First-principles data

According to GGA-PBE, GeSi2O6 in C2 (+3% biaxial strain in the (001) plane) has a theoretical smallest direct gap of 4.451 eV.

At the vdW-DF-cx level, Si4GeSn3 in Cm (-1% uniaxial strain along [100]) shows a theoretical band-gap energy of 0.00 eV.

According to PET-OMAD-S (machine-learned potential), Cd4SSe2Te in No. 12 (remark: without LO-TO splitting) has a highest Γ-point phonon frequency of 193 cm-1.

According to r2SCAN+D3(BJ), Mo3WS6Se2 in No. 6 (+1% uniaxial strain along [010]) has a hole effective mass m_h* harmonically averaged over directions of 0.740 m_0, an E(ε) − E(0) of 1.115 meV atom⁻¹ and a uniaxial tensile stress (negative in compression) of 2.029 GPa.

At the revTPSS level, In6IrSi2O8 in No. 225 (-1.2% biaxial strain in the (001) plane) (remark: doubtful) shows an average DOS within approximately ±0.4 eV of the Fermi level of 0.142 states/eV per atom.

According to optB88-vdW, AgScRb2Br6 in No. 225 (+3% biaxial strain in the (111) plane) has an electron band mass of 0.54 m_0.

At the PBE+U level, CoMnNiO4 in Imma shows a maximum site-projected spin moment of 3.210 μ_B.

According to rev-vdW-DF2, PbBr2 in Cmce (remark: doubtful: a label or description may not fit the structure that was computed) has a theoretical smallest direct gap of 2.484 eV. Experimentally, PbBr2 (Pnma) has an optical gap of 3.97 eV (8 K, polarized reflectance).

At the PBE+U level, Cs4SbFeO5 in No. 8 shows a net magnetic moment μ of 0.46 μB per atom.

At the HSE level, copper(II) aluminate spinel shows a maximum site-projected spin moment of 0.660 μ_B.

According to GGA-PBE, AlBiSb2 in No. 115 (remark: without LO-TO splitting) has a highest Γ-point phonon frequency of 277 cm-1.

At the r²SCAN level, CuScSTe in No. 25 (-3% uniaxial strain along [001]) shows a unit cell dimension a of 4.067 Å, a lattice parameter b of 4.842 Å, a lattice parameter c of 4.356 Å, a density of 5.191 g/cm³, a ⟨d_NN⟩ of 2.460 Å and a shortest S–X distance (X in the first shell) of 2.321 Å.

At the PBE+D3 level, orthorhombic zinc silicon nitride in No. 33 (-1% uniaxial strain along [001]) shows a hole effective mass m_h* harmonically averaged over directions of 1.134 m_0, an E(ε) − E(0) of 1.125 meV atom⁻¹ and a uniaxial tensile stress (negative in compression) of -3.458 GPa.

According to MACE-MPA-0 (machine-learned potential), AlTa3C2 MAX phase (+3% uniaxial strain along [0001]) has an E(ε) − E(0) of 10.28 meV atom⁻¹ and a uniaxial tensile stress (negative in compression) of 8.286 GPa.

According to PET-OMAD-S (machine-learned potential), In4S5Se in No. 5 (+1% uniaxial strain along [100], other dimensions held) has a lowest optical phonon frequency at Γ (imaginary shown as negative) of 56.15 cm-1.

According to HSE, NbFeSn2O6 in No. 123 has a net magnetic moment μ of 0.50 μB per atom.